| crystal | symmetry | system | functional | remark | result | experimental value |
|---|---|---|---|---|---|---|
| HgSb2I6 | P-31m | - | r2SCAN+rVV10 | - | principal component of the electric field gradient at the mercury site -3.71 ×10²¹ V/m²; asymmetry parameter of the electric field gradient at Hg 0.01; unsigned quadrupole coupling constant (QCC) of Hg 34.7 MHz; highest-frequency Hg NQR line 17.3 MHz | - |
| ScIrGe | Pnma | - | r2SCAN | - | principal component of the electric field gradient at the iridium site -14.0 ×10²¹ V/m²; asymmetry parameter of the electric field gradient at Ir 0.66 | - |
| Ca3Ag2Au2 | Cmmm | 197Au Mössbauer resonance | r2SCAN | - | gold quadrupole splitting Δ 3.00 mm/s; principal component of the electric field gradient at the gold site 25.9 ×10²¹ V/m²; asymmetry parameter of the electric field gradient at Au 0.77 | - |
| zircon-type LuVO4 | I41/amd | on the r2SCAN structure | G0W0 from HSE06 | - | theoretical lowest direct bandgap 5.26 eV | band gap 3.76 eV (optical absorption) |
| Rb2CuFeCl6 | Fm-3m | - | r2SCAN+U shifted to the HSE06 gap | - | direct optical absorption coefficient α at λ = 589 nm 44 per μm | - |
| two-layer NaB(OH)4 | - | - | r2SCAN+rVV10 | this method failed a lab check: normal stiffness | normal interface stiffness (K_nn) 122.4 GPa/nm | - |
| Cs2PoF7 | C2/c | - | r2SCAN | - | average volume per atom 18.8 Å^3/atom | - |
| Rb2Si2O5 | C2/c | free holes | HSE06 + SOC | The holes are so heavy that they may hop rather than move in bands, which the calculation assumes | peak τ-scaled power factor σS²/τ at 300 K 5.2 ×10¹⁰ W/(m K² s); peak τ-scaled power factor σS²/τ at 600 K 4.5 ×10¹⁰ W/(m K² s); peak τ-scaled power factor σS²/τ at 900 K 4.7 ×10¹⁰ W/(m K² s) | - |
| RuSbAs | Pmn21 | electrons | HSE06 + SOC | - | Seebeck coefficient at 900 K and a carrier concentration of 1e+18 cm⁻³ -52 μV/K | - |
| TiFeCo2Ir2Ga2 | P-4m2 | 193Ir Mössbauer spectrum | r2SCAN | - | iridium quadrupole splitting Δ -0.72 mm/s; principal component of the electric field gradient at the iridium site -4.15 ×10²¹ V/m²; asymmetry parameter of the electric field gradient at Ir 0.90 | - |
| 33R-SiC | - | electron transport | r2SCAN + SOC | - | Seebeck coefficient at 600 K and a carrier concentration of 1e+18 cm⁻³ -604 μV/K; Seebeck coefficient at 600 K and a carrier concentration of 1e+19 cm⁻³ -406 μV/K; Seebeck coefficient at 600 K and a carrier concentration of 1e+20 cm⁻³ -216 μV/K; Seebeck coefficient at 600 K and a carrier concentration of 1e+21 cm⁻³ -68 μV/K | - |
| Zr3Fe2Pd | P4/mmm | - | r2SCAN | - | bandwidth of the spin-wave dispersion 393 meV; maximum spin wave speed c_max 19 km s⁻¹; lowest magnon velocity 12 km s⁻¹ | - |